DFT results

* BiSbS₃ (space group R3m): PET-OMat-S+D3(BJ) (machine-learned potential) volume 25 Å³ per atom
* Ca3HfTi2O9 (space group P-3m1): MACE-MPA-0 (machine-learned potential) volume 13 Å³ per atom
* In₃GaAl₂Sb₆ (space group P-4m2): MACE-MPA-0 (machine-learned potential) elastic constant C44 28.00 GPa, Poisson's ratio (Hill average) 0.305, Vickers hardness (empirical estimate) 3.092 GPa, longitudinal speed of sound in a polycrystal 3.798 km/s, transverse speed of sound in a polycrystal 2.013 km/s, elastic Debye temperature 209.2 K
* Sn₂SO₃ (space group R-3m): HSE06 theoretical band gap 3.1 eV
* Ti₂Ir₃Pt₃B₂ (space group P4mm), at 6 GPa: r2SCAN+SOC density of states within about 0.2 eV of the Fermi level 0.458 states/eV per atom
* Mg₅S₃Se₂ (space group Cm): PBEsol theoretical band gap 2.7 eV
* KLiSe₂ (space group P6₃/mmc): LDA (remark: doubtful: the gap is so narrow that the bands may be crossed or inverted) theoretical band gap 0.1 eV
* B2 MgAg, at 2 GPa: PBEsol+D3(BJ) theoretical band gap 0.0 eV; vs experiment: MgAg (Pm-3m) at ambient pressure: band gap = 0 eV (metallic, no gap)
* RbKBrI (space group P4/mmm): PBE+D3 theoretical smallest direct gap 3.880 eV
* tetragonal perovskite lead titanium oxide: PBEsol volume 13 Å³ per atom; vs experiment: volume = 12.62 Å³/atom (298 K, diffraction)
* cadmium(II) selenide (CdSe) (space group P6₃mc): MACE-MPA-0 (machine-learned potential) formation energy -0.6 eV per atom; vs experiment: CdSe (α (hexagonal), P63mc): formation enthalpy = -136 kJ/mol (298 K)
* Sc₂Ge₂O₅ (space group P-3m1): HSEsol theoretical smallest direct gap 1.752 eV